First-principles data

Within DFT (r2SCAN), the (101) surface of orthorhombic Al₂Fe₃ (space group Pmmm, #47) is found to have a work function Φ of 4.66 eV.
orthorhombic Ac₃SiS₂ (space group Pmma, #51) was studied in DFT (r2SCAN), where its E_form equals -1.81 eV atom⁻¹.
Within DFT (r2SCAN), KLi5Nb6O12 (space group P31m) is found to have a V/N of 10.2 Å^3/atom.
cubic Mn₂WTa (space group Fm3̄m, #225) was studied in DFT-PBEsol, where its volumetric mass density equals 14.69 g/cm^3, its decomposition energy ΔE_d (compound minus competing phases) equals 123 meV/atom and its DOS at the Fermi level equals 0.84 per eV per atom.
Within rev-vdW-DF2, tetragonal SnCuBiO₂S (space group P4/nmm, #129) is found to have a magnetic moment per atom of 0.00 μB/atom.
monoclinic MoTe₂O₇ (space group P2₁/c, #14) was studied in hybrid DFT (HSE06), where its theoretical E_g^dir equals 3.54 eV and its bandgap calculated with spin–orbit coupling (SOC) equals 3.51 eV.
tetragonal LiRbO (space group P4/nmm, #129) was studied in r2SCAN+rVV10, where its bulk modulus B_0 equals 32 GPa.
Within DFT (r2SCAN), trigonal Ba₂₃HgSb₈B₈O₂₄ (space group P3m1, #156) is found to have an E_form of -2.46 eV atom⁻¹.
Within hybrid DFT (HSE06), pyrochlore V₂Lu₂O₇ (space group Fd3̄m, #227) is found to have an E_form of -3.12 eV atom⁻¹.
spinel Sc₂CdSe₄ was studied in a fit to the RPA's screening (on r2SCAN's bands), where its range-separation parameter μ equals 1.22 Å⁻¹.
In the lab, Ge3N4 (P31c) shows a density of 5.25 g/cm³ (α). Ge3N4 (space group P31c) was studied in r2SCAN+rVV10, where its volumetric mass density equals 5.27 g/cm^3, its decomposition energy ΔE_d (compound minus competing phases) equals -199 meV/atom and its atomisation energy per atom equals 4.71 eV atom⁻¹.
Within HSE06, as a correction to r2SCAN+rVV10, the (001) surface of triclinic Tl₃In₅O₁₆H₁₆F₈ (space group P1̄, #2) (remark: from the mean of two faces 0.8 eV apart) is found to have an IP (HSE06, most stable facet) of 8.42 eV and an electron affinity χ calculated with HSE06 of 5.14 eV.
Within DFT (r2SCAN), a neutral Cu vacancy in Hf5Ir2Cu3AlSn4 (space group Imm2) (Cu-rich) is found to have a defect formation energy of 1.49 eV.
Within DFT (r2SCAN), monoclinic Lu₃Ba₄NaH₆O₆ (space group P2₁/c, #14) is found to have a V/N of 16.2 Å^3/atom.
Within DFT (r2SCAN), triclinic Al₇Ga₈ScMnMg₇O₃₂ (space group P1, #1) is found to have a decomposition energy ΔE_d (compound minus competing phases) of 18 meV/atom.
monoclinic Ta₄Hf₈Sc₄C₁₅ (space group P2/c, #13) was studied in DFT (r2SCAN), where its E_form equals -0.94 eV atom⁻¹.
Experimentally, Ti2O3 (R-3c) has a volume of 10.53 Å³/atom (diffraction). Th2S3-type Ti₂O₃ was studied in r2SCAN+U, where its V/N equals 9.2 Å^3/atom.
Within the study of doping limits (r2SCAN+rVV10, against HSE06's band edges), orthorhombic TiLi₃NaTeSe₃ (space group P2₁2₁2₁, #19) is found to have an E_CBM − E_pin for n-type doping of 0.66 eV, an E_F − E_V at the p-type doping limit of 1.01 eV and a lower of the n-type and p-type doping limits of 0.66 eV.
Within DFT (r2SCAN), hexagonal InPt₂Sc (space group P6₃/mmc, #194) is found to have a V/N of 18.7 Å^3/atom.
Within DFT (r2SCAN), RbGdO2 (space group R-3m) is found to have a bulk modulus B_0 of 83 GPa.
anatase-type ZrO₂ was studied in r2SCAN for the defects, against the other code's G0W0 band edges, where its p-type doping limit above the G0W0 VBM equals 1.77 eV and its n-type doping limit below the G0W0 CBM equals -0.46 eV.
Within rev-vdW-DF2, orthorhombic BeS (space group Pnma, #62) is found to have a magnetic moment per atom of 0.00 μB/atom.
B1 CeN was studied in DFT (r2SCAN) (remark: the magnetic order is undecided), where its largest local moment equals 0.60 Bohr magnetons, its saturation magnetisation μ_0M_s equals 0.25 T, its magnitude of the spin polarisation P at the Fermi energy equals 66 % and its energy of the lowest non-ferromagnetic order relative to the ferromagnetic state equals 3 meV per magnetic atom.
Within r2SCAN+rVV10, Cs2MgSnS4 (space group C2) is found to have a magnetic moment per atom of 0.00 μB/atom.
Within DFT (r2SCAN), the (201) surface of cubic SnRh (space group P2₁3, #198) is found to have a work function Φ of 4.56 eV.
monoclinic InS (space group Cm, #8) was studied in r2SCAN+rVV10, with faces that a learned potential relaxed and DFT didn't, where its formation energy of a 5 nm nanoparticle from MLIP-relaxed slabs (no DFT relaxation) equals -0.563 eV atom⁻¹.
Within r2SCAN+U+rVV10, monoclinic MoB₂O₆ (space group P2/c, #13) is found to have a bulk modulus B_0 of 42 GPa.
Within DFT (r2SCAN), CaY2Sb3 (space group Immm) is found to have a V/N of 30.7 Å^3/atom.
Within DFT (r2SCAN), Hf3PbC2 (space group P63/mmc) is found to have a magnetic moment per atom of 0.00 μB/atom.
When AlCr2C (P63/mmc) is measured, the density is 5.24 g/cm³ (theoretical density from lattice parameters). Within DFT (r2SCAN), AlCr₂C MAX phase is found to have a volumetric mass density of 5.27 g/cm^3, a decomposition energy ΔE_d (compound minus competing phases) of -7 meV/atom, an atomisation energy per atom of 4.68 eV atom⁻¹ and a DOS at the Fermi level of 0.43 per eV per atom.
As measured, RbNbO3 (P-1) has a volume of 17.27 Å³/atom (diffraction). RbNbO3 (space group P4mm) was studied in r2SCAN+rVV10, where its V/N equals 13.6 Å^3/atom.
rhombohedral Hf₂BN (space group R3̄m, #166) was studied in DFT (r2SCAN), where its V/N equals 12.4 Å^3/atom.